{"compound": "silicon dioxide", "space_group": "P6₂22", "expt.": "SiO2 (P42/mnm): optical gap 8.75 eV (single crystal, 290 K, optical absorption threshold)", "method": "SCAN", "theoretical direct gap E_g,dir [eV]": 6.214}
{"compound": "Ba2ZrPbO6", "space_group": "P4/mmm", "system": "-3% uniaxial strain along [001]", "method": "PW91", "theoretical direct gap E_g,dir [eV]": 0.527}
{"compound": "TiSnS₄", "space_group": "P-3m1", "method": "r2SCAN+rVV10", "theoretical direct gap E_g,dir [eV]": 0.828}
{"compound": "sodium metaphosphate", "space_group": "R3m", "system": "cell parameters taken from AgPO₃", "method": "optB88-vdW", "theoretical direct gap E_g,dir [eV]": 2.902}
{"compound": "CdZnAl₄O₈", "space_group": "F-43m", "system": "uniaxial strain ∥ [110]: +4.5%", "method": "DFT-LDA", "theoretical direct gap E_g,dir [eV]": 2.840}
{"compound": "TlI", "system": "sheet", "method": "HSE06@PBE", "theoretical direct gap E_g,dir [eV]": 3.344}
{"compound": "HfTiZr₂O₈", "space_group": "I-42m", "system": "ε_biax = +1.5% in the (001) plane", "method": "GW (G₀W₀@PBE)", "theoretical direct gap E_g,dir [eV]": 5.277}
{"compound": "Sn3GeO4", "space_group": "Cm", "method": "GLLB-SC", "theoretical direct gap E_g,dir [eV]": 2.920}
{"compound": "ilmenite magnesium metastannate", "method": "GGA-PBE", "theoretical direct gap E_g,dir [eV]": 2.761}
{"compound": "InGa3S4", "space_group": "P3m1", "system": "on the lattice of InGa3Se4", "method": "HSE06@PBE", "theoretical direct gap E_g,dir [eV]": 1.357}
{"compound": "lithium scandate", "space_group": "P4₁2₁2", "system": "cell parameters taken from LiAlO₂", "method": "HSE", "theoretical direct gap E_g,dir [eV]": 6.174}
{"compound": "MgZnTe₂", "space_group": "P3m1", "method": "GGA-PBE", "theoretical direct gap E_g,dir [eV]": 1.220}